Computed values

crystal  symmetry  case  method  average volume per atom [A^3/atom]  expt.
UReB4  Cmmm  -  SevenNet-l3i5 (machine-learned potential)  10.3  -
Os<sub>4</sub>FeGa<sub>5</sub>  P4/mmm  -  DFT-PBEsol  13.3  -
hexagonal Ni₂IrPdGe₂  P-6m2  -  DFT-HSE06  13.3  -
Ti<sub>2</sub>WRuN<sub>4</sub>  P-6m2  -  r²SCAN-L  10.1  -
VB<sub>4</sub>  Immm  -  DFT-PBEsol  7.7  -
Ta<sub>3</sub>MoN<sub>2</sub>  P3m1  biaxial ε<sub>∥</sub> = -3%, (0001) plane  PET-MAD-S 1.6 (machine-learned potential)  12.7  -
Hf<sub>6</sub>AlGaN  P3m1  -  DFT-HSE06  18.5  -
tetragonal CsO2  I4/mmm  -1.2% biaxial strain in the (001) plane  DFT-PBEsol  21.8  unstrained CsO2 (I4/mmm): volume 24.55 Å³/atom (diffraction)
Nb2Ag  I4/mmm  -  MACE-MPA-0 (machine-learned potential)  18.0  -
W<sub>4</sub>Se<sub>5</sub>S<sub>3</sub>  Cm  -0.75% [010] uniaxial strain  r²SCAN+D3(BJ)  19.5  -
Ta  Im-3m  +0.5% biaxial strain in the (111) plane  DFT-r2SCAN  18.1  unstrained Ta (Im-3m): volume 18.06 Å³/atom (diffraction)
Cu<sub>6</sub>S<sub>5</sub>Se  C222  -  PET-OMat-S (machine-learned potential)  18.1  -